Simulation summary

compound & space group & case & measured & method & remark & result \\
\hline
HfTa3 & Cmmm & +1.5% uniaxial strain along [001] & - & WC & - & density of states within about 0.2 eV of the Fermi level 1.480 states/eV per atom \\
ordered Hf₀.₂₅Ti₀.₇₅N & Cmmm, orthorhombic & - & - & r2SCAN & - & density of states within about 0.2 eV of the Fermi level 0.410 states/eV per atom \\
Li₂Br₃ & R3̄c, rhombohedral & at 2 GPa & - & PBE & - & density of states within about 0.2 eV of the Fermi level 1.079 states/eV per atom \\
InGa₃N₃Sb & P3m1, trigonal & - & - & vdW-DF-cx & - & density of states within about 0.2 eV of the Fermi level 0.149 states/eV per atom \\
SnPbO₃ & Pm3̄m, cubic & - & - & PBEsol & doubtful & density of states within about 0.2 eV of the Fermi level 0.101 states/eV per atom \\
iron diselenide (FeSe₂) & P3̄m1, trigonal & - & - & revTPSS & not the ground state & density of states within about 0.2 eV of the Fermi level 0.977 states/eV per atom; mean Fermi velocity 1.964 10⁵ m/s; spin polarisation near the Fermi level -60.89 %; largest spin moment on one atom 1.454 μB \\
NiCo₂SiGe & P3m1, trigonal & - & - & revTPSS & - & density of states within about 0.2 eV of the Fermi level 0.762 states/eV per atom \\
Sb₄Bi₃Cl₃ & C2/m, monoclinic & - & - & AM05 & - & density of states within about 0.2 eV of the Fermi level 0.436 states/eV per atom \\
MgMnGe & P4/nmm, tetragonal & - & ordered moment = 3.3 μB (for Mn, give or take 0.1, if the moments lie in the basal plane, at 2 K, by neutron diffraction) & LAK & - & density of states within about 0.2 eV of the Fermi level 0.421 states/eV per atom; spin polarisation near the Fermi level -0.07 %; largest spin moment on one atom 3.414 μB \\
BaCoSO & Cmcm, orthorhombic & +2% biaxial strain in the (100) plane & unstrained BaCoSO (orthorhombic, BaZnSO type, Cmcm): ordered moment = 3.017 μB (single crystal, for Co, 100 K, neutron Laue diffraction refinement) & WC & - & density of states within about 0.2 eV of the Fermi level 0.563 states/eV per atom; spin polarisation near the Fermi level -89.39 %; largest spin moment on one atom 2.384 μB \\
NiAs-type molybdenum mononitride & - & - & - & r2SCAN & - & density of states within about 0.2 eV of the Fermi level 0.443 states/eV per atom; mean Fermi velocity 7.307 10⁵ m/s \\
LaRu₂P₂ & I4/mmm, tetragonal & - & - & WC & - & density of states within about 0.2 eV of the Fermi level 0.495 states/eV per atom \\
GeTe & P63/mmc & - & - & r2SCAN+rVV10 & - & density of states within about 0.2 eV of the Fermi level 0.141 states/eV per atom; energy relative to the R3m structure 90.36 meV/atom \\
LuNi5 & P6/mmm & +2.4% biaxial strain in the (11-20) plane & - & PBEsol & - & density of states within about 0.2 eV of the Fermi level 1.063 states/eV per atom; spin polarisation near the Fermi level -25.65 %; largest spin moment on one atom 0.340 μB; energy relative to the unstrained cell 13.82 meV/atom; mean in-plane stress, positive in tension 7.029 GPa \\
MnFeNi & P3m1, trigonal & - & - & LDA & - & density of states within about 0.2 eV of the Fermi level 1.266 states/eV per atom; mean Fermi velocity 2.823 10⁵ m/s \\
hexagonal ε-niobium(III) nitride & - & started as P63/mmc (form 1) & - & PBEsol & - & density of states within about 0.2 eV of the Fermi level 0.679 states/eV per atom \\